Calculated properties

formula & symmetry & system & lab value & functional & V/N [Å³/atom] \\
\hline
cubic O3 W1 & Pm3̄m, #221 & +1% biaxial strain in the (110) plane & unstrained O3 W1 (P21/c): volume = 13.22 Å³/atom (diffraction) & CHGNet 0.3.0 (machine-learned potential) & 14.6 \\
orthorhombic Al1 Sb1 & Immm, #71 & - & Al1 Sb1 (F-43m): volume = 28.86 Å³/atom (diffraction) & DFT (PBEsol) & 22.4 \\
rhombohedral Fe3 Ru1 Sn4 & R3, #146 & - & - & DFT (PBEsol) & 16.0 \\
CsCl-type HfCo & - & - & volume = 15.84 Å³/atom (diffraction) & r2SCAN meta-GGA & 15.8 \\
monoclinic In1 O2 Sc1 Se1 & P2/m, #10 & at 15 GPa & - & DFT (PBEsol) & 14.6 \\
WMoSe6 & P4mm & - & - & DFT (PBEsol) & 32.9 \\
hexagonal Mo3 N4 Nb1 & P6̄m2, #187 & - & - & PET-MAD-S 1.6 (machine-learned potential) & 10.2 \\
FeSn2 & Fmmm & - & FeSn2 (I4/mcm): volume = 18.97 Å³/atom (diffraction) & SevenNet-0 (machine-learned potential) & 18.6 \\